With hybrid DFT (HSE06), we obtain for tetragonal intermetallic TaRhPtPd in I-4m2 a mean atomic volume of 15.0 Å³ per atom.

Calculations on orthorhombic Mg2SiO4 in Cmc21 (pressurized to 20 GPa) with rigid-ion Morse (force field) yield a mean atomic volume of 8.4 Å³ per atom. Experimentally, Mg2SiO4 (Pnma) at ambient pressure has a volume of 10.37 Å³/atom (295 K, diffraction).

Calculations on trigonal Al2Ga2N3P in P3m1 with DFT (r2SCAN) yield a mean atomic volume of 12.8 Å³ per atom.

Calculations on orthorhombic Zn6SeSTe4 in I222 with Stillinger-Weber (force field) (remark: doubtful: it relaxed to a cell whose proportions differ from the given one's by over 8%) yield a mean atomic volume of 24.6 Å³ per atom.

Calculations on stannite ZnCu2GeS4 in I-42m with hybrid DFT (HSE06) yield a mean atomic volume of 18.9 Å³ per atom.

With PET-OMAD-S (machine-learned potential), we obtain for rhombohedral ZnSiO3 in R32 a mean atomic volume of 8.9 Å³ per atom. As measured, ZnSiO3 (C2/c) has a volume of 11.05 Å³/atom (diffraction).

Calculations on trigonal Mg2BeP2 (magnesium beryllium phosphide) in P3m1 with DFT (r2SCAN) yield a mean atomic volume of 17.7 Å³ per atom.

Calculations on tetragonal intermetallic TaRu3Ga2 in P4/mmm with MS-B86bl yield a mean atomic volume of 14.3 Å³ per atom.

Calculations on monoclinic Na2YBiTe4 (sodium yttrium bismuth telluride) in P2/m (under biaxial strain of -2% in the (100) plane) with PET-OMAD-S+D3(BJ) (machine-learned potential) yield a mean atomic volume of 28.8 Å³ per atom.

Calculations on Ga2Al2TeS3Se2 in P1 with DFT (r2SCAN) yield a mean atomic volume of 25.1 Å³ per atom.

Calculations on cubic KAg3ZrSe4 (potassium silver zirconium selenide) in P-43m (+1.6% uniaxial strain parallel to [110]) with hybrid DFT (HSE06) yield a mean atomic volume of 30.9 Å³ per atom.

With DFT-LDA, we obtain for hexagonal CsBr (cesium bromide) in P63/mmc a mean atomic volume of 42.9 Å³ per atom.

With r2SCAN+D3(BJ), we obtain for orthorhombic La4TeSe3Cl4 in Fmm2 a mean atomic volume of 32.5 Å³ per atom.

Calculations on tetragonal ScAl2N3 (scandium aluminum nitride) in I-4m2 (+1% uniaxial strain parallel to [001]) with SevenNet-0 (machine-learned potential) yield a mean atomic volume of 11.9 Å³ per atom.

Calculations on orthorhombic GaInNSb in Pmn21 with DFT (r2SCAN) yield a mean atomic volume of 19.5 Å³ per atom.

With DFT (r2SCAN), we obtain for rhombohedral Cd3SnSSe3 in R3m (pressurized to 1.5 GPa) a mean atomic volume of 22.8 Å³ per atom.

With DFT (r2SCAN), we obtain for orthorhombic BeCdSe2 (beryllium cadmium selenide) in Pmn21 a mean atomic volume of 22.3 Å³ per atom.

With hybrid DFT (HSE06), we obtain for trigonal RbCdYBr6 (rubidium cadmium yttrium bromide) in P312 a mean atomic volume of 38.9 Å³ per atom.

With hybrid DFT (HSE06), we obtain for tetragonal ZnRb2Cl2Br2 in I4/mmm a mean atomic volume of 31.0 Å³ per atom.

Calculations on cubic intermetallic CrMn2Ru in Fm-3m with DFT (r2SCAN) yield a mean atomic volume of 14.3 Å³ per atom.

Calculations on CaPdZnGa2 in I-4m2 with PET-OMat-S (machine-learned potential) yield a mean atomic volume of 19.6 Å³ per atom.

Calculations on tetragonal TiHf2SiO8 in I-4m2 (pressurized to 9 GPa) with PET-OMat-S+D3(BJ) (machine-learned potential) yield a mean atomic volume of 11.1 Å³ per atom.

With DFT (r2SCAN), we obtain for monoclinic ZrWO4 (zirconium tungsten oxide) in Pc a mean atomic volume of 11.1 Å³ per atom.

With DFT (PBEsol), we obtain for tetragonal intermetallic CaPtZnAl2 in I4mm a mean atomic volume of 18.8 Å³ per atom.

Calculations on orthorhombic Ba2Ta2O7 (barium tantalum oxide) in Imma with vdW-DF2 yield a mean atomic volume of 15.8 Å³ per atom.

Calculations on hexagonal HfTe (hafnium telluride) in P-6m2 (pressurized to 2 GPa) with DFT-LDA yield a mean atomic volume of 21.9 Å³ per atom.

Calculations on tetragonal Ta2WSi2 (tantalum tungsten silicide) in P4/mbm with hybrid DFT (HSE06) yield a mean atomic volume of 15.1 Å³ per atom.

With DFT (r2SCAN), we obtain for tetragonal intermetallic Ni4W in I4/m a mean atomic volume of 11.4 Å³ per atom. Experimentally, it has a volume of 11.67 Å³/atom (diffraction).

Calculations on orthorhombic CoFeMn2Ba2P4 in C222 with HSEsol+SOC yield a mean atomic volume of 17.2 Å³ per atom.

With DFT (PBEsol), we obtain for orthorhombic Pb2SnS3 (lead tin sulfide) in Immm (under biaxial strain of +1.5% in the (010) plane) a mean atomic volume of 25.7 Å³ per atom.

With MEAM (force field), we obtain for cubic intermetallic CoMn in Pm-3m a mean atomic volume of 11.4 Å³ per atom.

With PET-MAD-S 1.6+D3(BJ) (machine-learned potential), we obtain for orthorhombic SiS2 in Ibam (+1.5% uniaxial strain along [100]) a mean atomic volume of 24.8 Å³ per atom. When unstrained SiS2 (Ibam) is measured, the volume is 24.96 Å³/atom (diffraction).